Calculated properties

mBJ gives InLuO$_3$ [No. 194] a calculated energy band gap of 3.7 eV. DFT (PBEsol) predicts that Cu$_4$Ga$_4$NiPt [No. 99] has a formation energy per atom of -0.1 eV atom⁻¹. DFT (PBE) predicts that Al$_2$CuNi$_2$Pt [No. 99] has a density of states within about 0.2 eV of the Fermi energy of 0.451 states/eV per atom, an intraband plasma frequency ω$_p$ (isotropic average) of 5.221 eV, an in-plane Drude plasma frequency of 5.503 eV, an intraband plasma energy for polarisation parallel to the c axis of 4.607 eV, a direction-averaged resistivity scaling figure of merit (ρ$_{0λ}$) of 10.05 10⁻¹⁶ Ω m² and a ρλ perpendicular to the c-axis of 9.015 10⁻¹⁶ Ω m². DFT (PBE) gives Sb [Pm-3m] (at 0.5 GPa) an a-axis length of 3.098 angstrom, a mass per unit volume of 6.800 g cm⁻³, a mean nearest-neighbor separation of 3.098 angstrom, a smallest first-neighbour distance of antimony of 3.098 angstrom, a longest Sb–neighbour distance in the first coordination sphere of 3.098 angstrom and a volumetric strain of -0.864 %. Measurements on Sb (Pm-3m) at ambient pressure find a = 3.16 Å (diffraction). Measurements on Sb (phase not stated) at ambient pressure find a density of 6.691 g/cm³ (298 K, compressed). DFT (PBE) predicts that Na4AsBr [I4/mmm] (-1% biaxial strain in the (001) plane) has a volume per atom of 28 Å³/atom. r2SCAN meta-GGA predicts that MoO$_{12}$W$_3$ [No. 25] (-1.5% [010] uniaxial strain) has a calculated minimum direct energy gap of 0.678 eV. DFT-LDA predicts that Se [No. 152] (+0.5% [0001] uniaxial strain) has a strain energy E$_s$ of 0.133 meV per atom and a uniaxial stress (+ tensile, − compressive) of 0.367 GPa. DFT (PBE) gives Sn2Ge2STe3 [Cm] (-2% biaxial strain in the (010) plane) a calculated energy band gap of 0.3 eV. DFT-LDA predicts that AsBrSn$_2$ [No. 38] (under 1 GPa pressure) (remark: doubtful) has a density of states within about 0.2 eV of the Fermi energy of 0.203 states/eV per atom. optB86b-vdW gives Cu$_3$KMnS$_4$ [No. 215] a volume per atom of 21 Å³/atom. MACE-MPA-0 (machine-learned potential) predicts that CW$_2$ [No. 60] (biaxial ε$_∥$ = -2.4%, (001) plane) has a strain energy E$_s$ of 25.59 meV per atom and an average in-plane stress (σ$_{xx}$ + σ$_{yy}$)/2 (tensile > 0) of -13.87 GPa. r2SCAN meta-GGA predicts that MgO$_2$Zn [No. 160] (biaxial ε$_∥$ = -0.75%, (10$\bar{1}$0) plane) has a CBM effective mass of 0.28 m0. vdW-DF gives BaCd$_2$Sb$_2$ [No. 164] a minimum optical phonon frequency ω$_{min}$ at the Γ point (imaginary modes negative) of 41.17 cm⁻¹. DFT (PBE) predicts that BaO$_6$SrTi$_2$ [No. 38] (-1.5% [001] uniaxial strain) has a longest Sr–neighbour distance in the first coordination sphere of 2.976 angstrom and an average lateral strain of 0.339 %. DFT (PBEsol) gives Hf2TiVO8 [Pm] a smallest first-neighbour distance of hafnium of 1.909 angstrom and a longest Hf–neighbour distance in the first coordination sphere of 2.150 angstrom. PBE+U gives K2Bi2Fe2O7 [P-3m1] a highest spin moment of any atom of 4.180 μ_B. optB88-vdW predicts that gamma-InSe (+2% [0001] uniaxial strain) has a strain energy E$_s$ of 1.010 meV per atom and a uniaxial stress (+ tensile, − compressive) of 0.500 GPa. DFT (PBEsol) predicts that CuLaOSe [No. 129] has a mass per unit volume of 7.084 g cm⁻³, a mean nearest-neighbor separation of 2.420 angstrom, an a-axis length of 4.017 angstrom, a cell length c of 8.642 angstrom and a mean distance d$_{avg}$ of the 4 nearest atoms from the Se site of 2.484 angstrom. Experiment gives it a = 4.067, c = 8.797 Å (powder, X-ray diffraction). DFT-LDA gives Ag$_3$Cu$_3$Sn$_2$ [No. 25] ((001) in-plane biaxial strain of +2%, no out-of-plane cell relaxation) (remark: doubtful) a strain energy E$_s$ of 10.76 meV per atom. PBE+D3(BJ) gives AsHgIZn [No. 156] an a-axis length of 4.227 angstrom, a cell length c of 7.576 angstrom, a mass per unit volume of 6.627 g cm⁻³ and a mean nearest-neighbor separation of 2.617 angstrom. WC predicts that Sn3Ge3Se3TeS2 [Amm2] (at 1.5 GPa) (remark: doubtful: the gap is so narrow that the bands may be crossed or inverted) has a calculated minimum direct energy gap of 0.111 eV. DFT-LDA gives GaLaO$_4$Sr [No. 107] (+2% [110] uniaxial strain) a CBM effective mass of 0.67 m0. CHGNet 0.3.0 (machine-learned potential) predicts that Ca2AuAs [Fm-3m] (-3% biaxial strain in the (110) plane) has a volume per atom of 24 Å³/atom. DFT (PBE) gives VNbCB [R3m] a formation energy per atom of -0.5 eV atom⁻¹.